DFT results

La₂ScInO₆ [P2₁/c], pressurized to 6 GPa by r2SCANh -> calculated band gap 5.47 eV
SrNi₂Ga₂ [P4/nmm] by r²SCAN -> calculated band gap 0.00 eV
CrAs [I4₁md] by r²SCAN -> calculated band gap 0.00 eV; vs observed: CrAs (MnP type, Pnma): band gap = 0 eV (a metal, no gap)
C₈H₄As₂ [P2₁/c] by HSE06+D3 -> calculated band gap 2.30 eV
KAgMnCl₆ [P312] by SCAN+rVV10 -> calculated band gap 0.68 eV
CoPd3 [Pmmn] by GGA-PBEsol -> calculated band gap 0.00 eV
2H delafossite CuGaO₂ by HSE06 -> calculated band gap 2.45 eV; vs observed: CuGaO2 (phase not stated): optical gap = 3.6 eV (direct absorption edge, at F and L points)
Nb₄TiC₃ [P6₃/mmc] by PBEsol+DMFT -> calculated band gap 0.00 eV
GaI₂ [Cm] by HSE06 -> calculated band gap 3.07 eV
Cs2CdPH [P21/m] by WC -> calculated band gap 1.53 eV
NbMoSe₄ [P3̄m1], uniaxial strain ε = -1% along [112̄0] by LDA -> calculated band gap 0.00 eV
YBiO₂Te [P2₁/m] by WC -> calculated band gap 1.26 eV
FeCo7 [P-6m2] by LDA -> calculated band gap 0.00 eV
wurtzite-stannite MgCu₂SiS₄, +1.5% (100) biaxial strain by CAM-B3LYP -> calculated band gap 6.00 eV; vs observed: unstrained MgCu2SiS4 (Pmn21): optical gap = 3.2 eV (at an unstated temperature, by diffuse reflectance)
InSb₃STe₅ [Cm] by DD-r2SCANH -> calculated band gap 0.54 eV
PF₃ [P6₃], pressurized to 3 GPa by HSE06+D3(BJ) -> calculated band gap 7.43 eV
6H-SiC [P63mc], +1.8% shear strain between [11-20] and [1-100] by DD-RSH-CAM -> calculated band gap 2.98 eV; vs observed: unstrained SiC (6H, P63mc): band gap = 3.0 eV (298 K)
GaB3N3P [Amm2] by HSE06 -> calculated band gap 0.00 eV
SrHfTeO6 [P312] by N12 -> calculated band gap 2.95 eV
FeSi2 [Cmce], -3% biaxial strain in the (100) plane by PBEsol0 -> calculated band gap 2.34 eV; vs observed: unstrained FeSi2 (β, Cmce): band gap = 0.85 eV (direct, approximate)
ordered Ga₀.₅Al₁.₅NP [P3m1], +1.5% biaxial strain parallel to (112̄0), zero out-of-plane strain by GGA-PBEsol -> calculated band gap 0.00 eV
YZn₂O₆ [P3̄1m], at the lattice parameters of YMn₂O₆ by GGA-PBEsol -> calculated band gap 0.00 eV
Ga2AlBN4 [Pm] by HSE06 -> calculated band gap 4.18 eV
Ag3Cu2F7 [I4/mmm], at 16 GPa by PBEsol+DMFT -> calculated band gap 2.17 eV